Simulation summary

According to HSE06 hybrid DFT, indium gallium zinc oxide (R3m) (-1% isotropic strain within the (11-20) plane) has a calculated smallest direct gap of 2.996 eV. In experiments on unstrained InGaZnO4 (R-3m), the band gap is 3.27 eV (powder, optical gap).
According to optB86b-vdW, Al2GaN4Y (Pmm2) has a calculated smallest direct gap of 2.515 eV.
At the optB88-vdW level, HfZrS4 (P2/m) (-3% uniaxial strain along [010], other dimensions held) shows a calculated smallest direct gap of 0.779 eV.
According to SOGGA, Pb2SeTe (P4/nmm) (+1.6% isotropic strain within the (001) plane) has a calculated smallest direct gap of 0.310 eV. In the lab, unstrained PbSe0.5Te0.5 (alloy, Fm-3m) shows a band gap of 0.3 eV (300 K, optical gap).
According to HSE06 hybrid DFT, BiO8Sb3 (C2) (+2% isotropic strain within the (001) plane) has a calculated smallest direct gap of 3.681 eV.
According to HSE06 hybrid DFT, In5P2As2Sb (Cm) has a calculated smallest direct gap of 0.445 eV.
According to r2SCAN meta-GGA, 15R-carborundum (+0.8% isotropic strain within the (11-20) plane) has a calculated smallest direct gap of 3.630 eV. In experiments on unstrained SiC (3C, F-43m), the smallest direct gap is 6.0 eV (298 K).
According to HSE06 hybrid DFT, copper aluminium disulphide (P6_3/mmc) has a calculated smallest direct gap of 2.748 eV. Experimentally, CuAlS2 (chalcopyrite, I-42d) has a band gap of 3.5 eV (direct).
According to SCAN0, Ga7AlN8 (P3m1) has a calculated smallest direct gap of 4.313 eV.
At the evGW0@PBEsol level, MgS4Zn3 (P-43m) (-4.5% isotropic strain within the (001) plane) shows a calculated smallest direct gap of 3.764 eV. In experiments on Zn0.75Mg0.25S (alloy, P63mc), the band gap is 3.95 eV (film, 300 K, optical transmission).
At the MS1 level, CdZnS2 (P-4m2) (+1.6% uniaxial strain along [001], other dimensions held) shows a calculated smallest direct gap of 1.827 eV.
At the DFT-LDA level, beryllium monosulfide (P-3m1) (-2% isotropic strain within the (0001) plane) shows a calculated smallest direct gap of 4.701 eV.